First-principles data

orthorhombic BaZn2 in Imma, orthorhombic was studied in GGA-PBEsol, where its energy of formation equals -0.18 eV per atom. orthorhombic In3BP4 in Amm2, orthorhombic was studied in SCAN+rVV10, where its volume equals 21.6 Å³ per atom. TiPtSi2 in Pmmm (-1% uniaxial strain along [010]) was studied in PET-MAD-S 1.6 (machine-learned potential) (remark: doubtful: it relaxed to a cell whose proportions differ from the given one's by over 8%), where its volume equals 14.0 Å³ per atom. orthorhombic Ti2Pd3NiGe3 in Amm2, orthorhombic was studied in r2SCAN meta-GGA, where its energy of formation equals -0.50 eV per atom. Within r2SCAN meta-GGA, monoclinic BaAg2GeSSe3 in Cm, monoclinic (-1.5% axial strain in the [100] direction) is found to have an energy relative to the unstrained cell of 0.587 meV/atom and a uniaxial stress, positive in tension of -0.445 GPa. Within PET-OMat-S+D3(BJ) (machine-learned potential), orthorhombic C7H9N in Fdd2, orthorhombic is found to have a volume of 9.0 Å³ per atom. In experiments on it, the volume is 9.48 Å³/atom (120 K, diffraction). Within WC, cubic Ti3Cu in Pm-3m, cubic ((110) plane strained biaxially by -1%) is found to have a density of states within about 0.2 eV of the Fermi level of 1.624 states/eV per atom and a mean Fermi velocity of 1.679 10⁵ m/s. Within TM, orthorhombic PdSiTe in Pca21, orthorhombic (+3% (100) biaxial strain, out-of-plane dimension fixed) (remark: doubtful: the average over energy may be far from the value at the Fermi level itself, and can even change the other way) is found to have a density of states within about 0.4 eV of the Fermi level of 0.248 states/eV per atom.